Computed values

Within r2SCAN, KNa2Hg3SbP (space group R3m) (on the lattice of KNa2Au3SbP) is found to have a mean distance to the nearest neighbour of 2.835 Å and a mean distance from the Hg site to its first shell of neighbours of 2.605 Å.
Within r2SCAN, In₂GaAlSbP₃ (space group #1) is found to have a formation energy of -0.40 eV per atom.
Within PET-OMat-S (machine-learned potential), stannite Cu2HgSiTe4 (space group I-42m) (remark: without LO-TO splitting) is found to have a highest zone-center phonon frequency of 334 cm⁻¹.
Ti₅MoAl₂C₄ (space group #164) was studied in PBEsol, where its lowest optical phonon at the zone centre (negative if imaginary) equals 73.22 cm⁻¹, its resistivity from phonons at 300 K (in the basal plane) equals 27.61 μΩ cm, its resistivity from phonons at 300 K (along c) equals 76.70 μΩ cm, its electron-phonon coupling constant λ equals 0.273 and its electrons' mean free path at 300 K equals 7.523 nm.
Within r2SCAN, In₂S (space group #63) (-4.5% biaxial strain in the (001) plane, other dimensions held) is found to have a mean distance to the nearest neighbour of 2.659 Å, a shortest distance from S to its first shell of neighbours of 2.628 Å and a longest distance from S to its first shell of neighbours of 2.980 Å.
CsNaCrCl6 (space group P312) (on the lattice of CsNaMoCl6) was studied in r2SCAN+rVV10 (remark: doubtful: the run may have ended in a false, metastable or unconverged electronic or spin state), where its density of states within about 0.2 eV of the Fermi level equals 0.919 states/eV per atom and its spin polarisation near the Fermi level equals 86.88 %.
Within rigid-ion Morse (force field), SrSnO₃ (space group #74) is found to have a volume of 13.4 Å³ per atom. Measurements on SrSnO3 (Pnma) find a volume of 13.07 Å³/atom (diffraction).
Sc₂O₂Se (space group #164) was studied in r2SCAN (remark: without LO-TO splitting), where its highest zone-center phonon frequency equals 509 cm⁻¹.